In experiments on CoCO3 (R-3c), the volume is 9.39 Å³/atom (diffraction). With r2SCAN+U, we obtain for CoCO3 [R-3c] a volume per atom of 9.4 Å^3/atom.
With DFT-PBEsol, we obtain for Li3Sr3H7I2 [P4mm] a volume per atom of 18.2 Å^3/atom.
Calculations on Na2AuH6 [Fm-3m] with DFT-r2SCAN yield a volume per atom of 10.5 Å^3/atom.
With DFT-r2SCAN, we obtain for CaPd2Tl [Fm-3m] a volume per atom of 19.5 Å^3/atom.
Calculations on beta-CoAl with DFT-PBEsol yield a volume per atom of 11.2 Å^3/atom.
Experiment gives PbF2 (Fm-3m) a volume of 17.38 Å³/atom (diffraction). Calculations on PbF2 [P6_3mc] with DFT-r2SCAN yield a volume per atom of 16.8 Å^3/atom.
With DFT-r2SCAN, we obtain for Sr(BrO3)2·H2O [C2/c] a volume per atom of 13.2 Å^3/atom.
Calculations on LuTeI [Pmmn] with HSE06+D3 yield a volume per atom of 34.4 Å^3/atom.
When PdGa (P213) is measured, the volume is 14.68 Å³/atom (295 K, diffraction). Calculations on PdGa [Pm-3m] with DFT-r2SCAN yield a volume per atom of 14.6 Å^3/atom.
Calculations on SrTa2Cl12 [I41/a] (no spin) with r2SCAN+rVV10 yield a volume per atom of 31.0 Å^3/atom.
Calculations on LiCdInS2 [P3m1] with DFT-PBEsol yield a volume per atom of 22.8 Å^3/atom.
Measurements on HgPt2Se3 (C2/m) find a volume of 23.82 Å³/atom (diffraction). Calculations on HgPt2Se3 [P-3m1] with DFT-r2SCAN yield a volume per atom of 21.5 Å^3/atom.
Calculations on LiMgCdIn [Pmn2_1] with DFT-r2SCAN yield a volume per atom of 20.4 Å^3/atom.
With DFT-r2SCAN, we obtain for ZrWRe [Imma] a volume per atom of 17.9 Å^3/atom.
Calculations on CaErGa [Pnma] with DFT-r2SCAN yield a volume per atom of 26.9 Å^3/atom.
Calculations on Na2CdSiS4 [I-4] with DFT-r2SCAN yield a volume per atom of 24.1 Å^3/atom.